{"compound": "InAl4P5", "space_group": "R3m", "system": "at 1.5 GPa", "method": "PBEsol+D3", "V/N [A^3/atom]": 21}
{"compound": "LaNi2Si", "space_group": "R-3m", "method": "PET-OMat-S (machine-learned potential)", "V/N [A^3/atom]": 18, "experiment": "volume 17.63 Å³/atom (293 K, diffraction)"}
{"compound": "CaHgBr2", "space_group": "R-3m", "method": "r2SCAN", "V/N [A^3/atom]": 37}
{"compound": "Li2NaAuO", "space_group": "P4/mmm", "method": "SOGGA11", "V/N [A^3/atom]": 15}
{"compound": "YScZr", "space_group": "I4mm", "method": "MS-PBEl", "V/N [A^3/atom]": 27}
{"compound": "ZnAu", "space_group": "R-3m", "system": "1/1 superlattice", "method": "r2SCAN+SOC", "V/N [A^3/atom]": 16, "experiment": "ZnAu (Pm-3m): volume 15.48 Å³/atom (diffraction)"}
{"compound": "SrZrO3", "space_group": "Imma", "method": "optPBE-vdW", "V/N [A^3/atom]": 14, "experiment": "SrZrO3 (Pnma): volume 13.79 Å³/atom (diffraction)"}
{"compound": "ZnO", "space_group": "P6_3mc", "system": "(11-20) biaxial strain, ε = -0.5%", "method": "PET-MAD-S 1.6 (machine-learned potential)", "V/N [A^3/atom]": 12}
{"compound": "Rb2HgSnTe4", "space_group": "I-42m", "method": "PET-OMAD-S (machine-learned potential)", "V/N [A^3/atom]": 35, "experiment": "volume 35.31 Å³/atom (100 K, diffraction)"}
{"compound": "CdSe", "space_group": "P4_2/mnm", "method": "LAK", "V/N [A^3/atom]": 32, "experiment": "CdSe (P63mc): volume 28.05 Å³/atom (diffraction)"}
{"compound": "Ni2Al", "space_group": "Cmc2_1", "system": "P = 10 GPa", "method": "HSE06", "V/N [A^3/atom]": 11}
{"compound": "MoWFe6Si4", "space_group": "I4/mmm", "method": "r2SCAN", "V/N [A^3/atom]": 11}